Computed values

According to r2SCAN, titanium orthosilicate (TiSiO4) [P63mc, #186] has an electron effective mass of 2.98 electron masses.

At the PBEsol level, In8NAs4Sb3 [P3m1] shows a volume of 28.8 Å³ per atom.

At the PBEsol level, the Ti-W compound Ti2W5 [Fmmm, #69] shows a longest distance from W to its first shell of neighbours of 2.740 Å.

At the SevenNet-0 (machine-learned potential) level, Sc2InAl3Cu3O12 [Cm, #8] shows a bulk modulus of 161 GPa.

According to PET-MAD-S 1.6+D3(BJ) (machine-learned potential), In3Al4P5As2 [Cm, #8] has a shear modulus (Hill average) of 37.78 GPa, a Young's modulus (Hill average) of 96.38 GPa, a Poisson's ratio (Hill average) of 0.276, a Vickers hardness (empirical estimate) of 5.704 GPa, a longitudinal speed of sound in a polycrystal of 5.580 km/s and a transverse speed of sound in a polycrystal of 3.105 km/s.

According to PET-MAD-S 1.6 (machine-learned potential), ZrS2 [I41/amd] has a formation energy of -1.71 eV per atom. Experiment gives ZrS2 (hexagonal, P-3m1) a formation enthalpy of -577.4 kJ/mol (298 K).

At the PBEsol level, BiMn2SbO6 [R3, #146] (ferromagnetic (0001) planes stacked antiferromagnetically) shows a volume of 11.9 Å³ per atom.

According to CHGNet 0.3.0 (machine-learned potential), Te2GeO6 [P21/c, #14] (ε_[001] = +3%, uniaxial) has a volume of 15.8 Å³ per atom. Experiment gives unstrained Te2GeO6 (P21/c) a volume of 14.81 Å³/atom (293 K, diffraction).

At the PBEsol level, the Cu-Ni-Sn compound Cu5NiSn2 [Pmm2, #25] (ε_[001] = +2.4%, uniaxial) (remark: doubtful) shows an energy relative to the unstrained cell of 2.190 meV/atom.

According to PBEsol, a 2D slab of VSnSe3S (-1.6% in-plane biaxial strain) (remark: doubtful) has a work function of 5.38 eV.

At the PBE+D3(BJ) level, magnesium cadmium tin oxide (MgCdSn2O6) [R3, #146] (under +1.8% shear between [11-20] and [0001]) shows a hole mass (harmonic mean over directions) of 2.233 m_e, an energy relative to the unstrained cell of 0.610 meV/atom and a shear stress of 0.847 GPa.

According to r2SCAN, rubidium potassium vanadium oxide (RbK3VO4) [P-1, #2] has a magnetic moment of 0.11 μB per atom.